Calculated properties

DFT-LDA predicts that rock-salt CdTe (under biaxial strain of +0.5% in the (001) plane) (remark: doubtful) has a DOS at the Fermi level of 0.514 states/eV per atom.
optB88-vdW gives YInAlN3 (P3m1) (remark: without LO-TO splitting) a top zone-centre optical mode of 609 1/cm.
GGA-PBEsol gives YSc4In3N8 (Pm) a shortest In nearest-neighbour distance of 2.281 angstrom and a distance from indium to the furthest atom in its first coordination sphere of 2.404 angstrom.
DFT-LDA gives Nb2SnO6 (P-3m1) (remark: doubtful: it includes the strain energy of another functional's geometry) a formation energy per atom of -2.56 eV/atom.
GGA-PBEsol predicts that BaCuTiO4 (I4mm) (at a pressure of 4 GPa) has a V/N of 12.2 Å3/atom.
SevenNet-l3i5 (machine-learned potential) gives TiHf2NbO8 (Cmm2) (remark: without LO-TO splitting) a top zone-centre optical mode of 701 1/cm.
r²SCAN predicts that SrCaCd4As4 (C2/m) has a me* of 0.07 mₑ.
vdW-DF2 gives Pb2NiN2 (I4/mmm) (at a pressure of 4 GPa) an average DOS within approximately ±0.2 eV of the Fermi level of 0.617 states/eV per atom.
GGA-PBEsol gives TiWSi4 (F222) a DOS at the Fermi level of 0.325 states/eV per atom.
PET-OMat-S (machine-learned potential) gives Mn3Co4 (R-3m) a V/N of 10.3 Å3/atom.
GGA-PBEsol gives KNbSe3 (R3m) (remark: doubtful: the cell is unstable against strain in DFT) an elastic stiffness c11 of 66.31 GPa, an elastic stiffness c12 of 50.17 GPa, an elastic stiffness c13 of 31.86 GPa, an elastic stiffness c33 of 63.96 GPa and an elastic stiffness c44 of -36.74 GPa.
PET-OMat-S (machine-learned potential) predicts that BC2N (Pmm2) (uniaxially strained by +3% along [010]) has a V/N of 6.1 Å3/atom.
GGA-PBE predicts that Fe4Co3Pd (P4/mmm) has an average DOS within approximately ±0.2 eV of the Fermi level of 0.867 states/eV per atom, a spin polarization around the Fermi energy of -66.21 % and a highest spin magnetic moment among all atomic sites of 2.816 μB.
DFT-LDA gives Ga2AlB3N6 (P3m1) a V/N of 9.7 Å3/atom.
r²SCANh gives ScAl2B2N5 (R3m) a calculated bandgap of 3.46 eV.
GGA-PBEsol predicts that TiVO4 (I-4m2) (under biaxial strain of +2.25% in the (110) plane) has an average DOS within approximately ±0.2 eV of the Fermi level of 0.537 states/eV per atom, a spin polarization around the Fermi energy of 91.80 %, a highest spin magnetic moment among all atomic sites of 0.939 μB, an E_strain of 6.585 meV atom⁻¹ and a half-trace of the in-plane stress tensor (compression negative) of 4.415 GPa.
rev-vdW-DF2 predicts that fluorite-type LuH2 (Fm-3m) has a bulk elastic modulus of 99 GPa.
MACE-MPA-0 (machine-learned potential) gives Ta5P6 (P63/mcm) (+1.5% biaxial strain in the (10-10) plane) a V/N of 16.5 Å3/atom.
HSE03 predicts that InGaZnO4 (R3m) (under biaxial strain of +0.75% in the (0001) plane) has a calculated bandgap of 2.55 eV. Experimentally, unstrained InGaZnO4 (R-3m) has a band gap of 3.27 eV (powder, optical gap).
MACE-MPA-0 (machine-learned potential) gives CaCu5-type ThNi5 (under biaxial strain of +0.75% in the (0001) plane) a V/N of 14.2 Å3/atom. As measured, unstrained ThNi5 (P6/mmm) has a volume of 13.96 Å³/atom (diffraction).
PET-MAD-S 1.6 (machine-learned potential) gives Li4ScNbN4 (P2/m) (-1% uniaxial strain along [100]) a V/N of 9.4 Å3/atom.
r²SCAN predicts that TiRuIrAl (P4mm) (uniaxially strained by +2% along [110]) has an E_strain of 5.406 meV atom⁻¹ and a uniaxial stress (+ tensile, − compressive) of 6.512 GPa.
WC predicts that an atomically thin sheet of BiSbS3 (remark: doubtful) has a conduction band minimum below the vacuum level of 5.66 eV.
GGA-PBEsol gives GePb3C3Sn (Pmm2) a formation energy per atom of 1.12 eV/atom.